Computed values

Task: estimate the r²SCAN result for Au3Zn2 [R-3m] (remark: doubtful).
Answer: average DOS within approximately ±0.2 eV of the Fermi level 0.275 states/eV per atom

Q: What does vdW-DF-C09 give for AuSn4 [Ccce]?
A: The average DOS within approximately ±0.2 eV of the Fermi level is 0.433 states/eV per atom.

Q: What does PET-OMAD-S+D3(BJ) (machine-learned potential) give for Sc2Y2AlN5 [#160]?
A: The elastic modulus C44 is 139.2 GPa, the Voigt-Reuss-Hill Poisson ratio ν_VRH is 0.219, the longitudinal sound velocity vl (polycrystalline) is 8.472 km/s, the isotropic aggregate VS is 5.084 km/s and the Debye characteristic temperature from elastic data is 741.3 K.

Task: estimate the HSE result for a 2D form of Ga2TeSe (+0.5% biaxial strain in its plane) (remark: doubtful).
Answer: ionisation energy 6.1 eV

Q: What does r²SCAN give for FeCoPt [P3m1] (on the lattice of FeCoNi)?
A: The average DOS within approximately ±0.2 eV of the Fermi level is 0.863 states/eV per atom, the average Fermi velocity is 3.521 10⁵ m/s, the degree of spin polarisation around EF is -69.56 % and the highest spin magnetic moment among all atomic sites is 2.710 μB.

Task: estimate the GGA-PBE result for InSc2N3 [#164] (+0.8% biaxial strain in the (0001) plane).
Answer: out-of-plane strain normal to (0001) -0.391 %

Task: estimate the GGA-PBEsol result for a 2D form of YInTe2Cl2 (remark: doubtful).
Answer: E_vac − E_CBM 3.9 eV

Q: What does PET-OMAD-S (machine-learned potential) give for Ga3PAs2 [#44] (on the lattice of In3PAs2) (remark: without LO-TO splitting)?
A: The ω_max(Γ) is 261 cm⁻¹.

Task: estimate the DFT-LDA result for Sn2SSe [R-3m].
Answer: lowest zone-center optical phonon frequency (negative if imaginary) -28.08 cm⁻¹

Q: What does GGA-PBE give for SiIn [#119]?
A: The average DOS within approximately ±0.2 eV of the Fermi level is 0.472 states/eV per atom and the average Fermi velocity is 10.34 10⁵ m/s.

Task: estimate the GGA-PBEsol result for TiV3O8 [#10] (-2.25% biaxial strain in the (001) plane, other dimensions held).
Answer: average DOS within approximately ±0.4 eV of the Fermi level 0.438 states/eV per atom, degree of spin polarisation around EF 66.09 %, highest spin magnetic moment among all atomic sites 1.079 μB, strain-induced change in total energy 18.04 meV/atom and direction-averaged in-plane stress σip (positive for tension) -12.61 GPa

Task: estimate the r²SCAN result for linnaeite (Co3S4).
Answer: lowest zone-center optical phonon frequency (negative if imaginary) 152.6 cm⁻¹

Task: estimate the GGA-PBEsol result for GaAlN2 [#156].
Answer: static dielectric constant κ 9

Q: What does GGA-PBEsol give for Rb4SnS4 [#215]?
A: The electron band mass is 0.42 m_0.

Q: What does GGA-PBEsol give for Ge4TeS3Se4 [#156]?
A: The E_f is -0.2 eV per atom.

Q: What does r²SCAN give for hexagonal ZnSe?
A: The average volume per atom is 23 Å3/atom.
In the lab, it shows a volume of 22.39 Å³/atom (diffraction).

Q: What does GGA-PBEsol give for Zn2Sn2P3As [C2] (+2% biaxial strain in the (010) plane)?
A: The longest center-to-vertex distance in the P coordination polyhedron is 2.541 Å and the out-of-plane strain normal to (010) is -2.096 %.

Task: estimate the r²SCAN result for CsCdIBr2 [#123] (on the lattice of CsPbIBr2).
Answer: electron band mass 0.14 m_0

Task: estimate the GGA-PBE result for LuMnNi4In2 [R-3m] (-0.8% biaxial strain in the (0001) plane).
Answer: a-axis lattice constant 4.367 Å, c lattice constant 22.01 Å, density ρ 9.517 g cm⁻³, mean nearest-neighbour distance 2.610 Å, min. Ni–1NN distance 2.543 Å and longest center-to-vertex distance in the Ni coordination polyhedron 3.054 Å

Task: estimate the PBE0 result for BaSrTi2O6 [#8] (+4.5% biaxial strain in the (001) plane, other dimensions held).
Answer: calculated energy band gap 4.7 eV
Measurements on BaSrTi2O6 (alloy, Pm-3m) find a band gap of 3.46 eV (film, optical absorption edge).

Q: What does r²SCAN give for Bi3GaO6 [#146] (remark: doubtful: it includes the strain energy of another functional's geometry)?
A: The E_f is -1.4 eV per atom.

Q: What does DFT-LDA give for HfZrO4 [Pban] (remark: doubtful)?
A: The orientationally averaged effective hole mass (harmonic average) is 1.758 m_0.

Task: estimate the GFN1-xTB (tight binding) result for Al2PAs [Cm].
Answer: isotropic shear modulus μ (Hill approximation) 33.65 GPa, E_VRH 86.78 GPa, Voigt-Reuss-Hill Poisson ratio ν_VRH 0.289, estimated Vickers hardness (empirical correlation) 5.082 GPa, longitudinal sound velocity vl (polycrystalline) 6.058 km/s and isotropic aggregate VS 3.298 km/s

Q: What does r2SCAN+rVV10 give for RbGaH4 [#119]?
A: The calculated energy band gap is 4.3 eV.

Task: estimate the MACE-MPA-0 (machine-learned potential) result for cubic perovskite CsPbBr3.
Answer: isotropic shear modulus μ (Hill approximation) 7.96 GPa, E_VRH 21.20 GPa, elastic modulus C11 44.87 GPa, elastic modulus C12 8.96 GPa, elastic modulus C44 4.29 GPa and Voigt-Reuss-Hill Poisson ratio ν_VRH 0.331
Experimentally, CsPbBr3 (Pm-3m) has a C44 of 2.45 GPa (at 420 K, by inelastic neutron scattering, on a single crystal). Experimentally, CsPbBr3 (Pnma) has a Young's modulus of 15.8 GPa.

Q: What does rev-vdW-DF2 give for SnCdSe2 [P-6m2]?
A: The E_f is -0.2 eV per atom.

Q: What does GGA-PBEsol give for Nb2S5 [#65]?
A: The average DOS within approximately ±0.2 eV of the Fermi level is 0.584 states/eV per atom.

Task: estimate the GGA-PBE result for PbSi3CGe3 [R3m] (at 3 GPa).
Answer: average volume per atom 20 Å3/atom

Task: estimate the GGA-PBE result for Cu [Fm-3m].
Answer: density ρ 8.805 g cm⁻³, mean nearest-neighbour distance 2.569 Å, a-axis lattice constant 3.633 Å and average distance from the Cu site to its 12 nearest neighbors 2.569 Å
In the lab, it shows a density of 8.9 g/cm³ (fcc) and a = 3.615 Å (face-centered cubic, 300 K).

Task: estimate the r²SCAN result for Mn3NiN [#115].
Answer: average DOS within approximately ±0.4 eV of the Fermi level 0.474 states/eV per atom and highest spin magnetic moment among all atomic sites 3.430 μB

Task: estimate the GGA-PBEsol result for SrCaHf2O6 [#123] (on the lattice of SrCaTi2O6).
Answer: mean nearest-neighbour distance 2.094 Å and average distance from the Hf site to its 6 nearest neighbors 1.935 Å

Task: estimate the GW (G₀W₀@PBE) result for HgF2 [#225].
Answer: calculated direct band gap 2.574 eV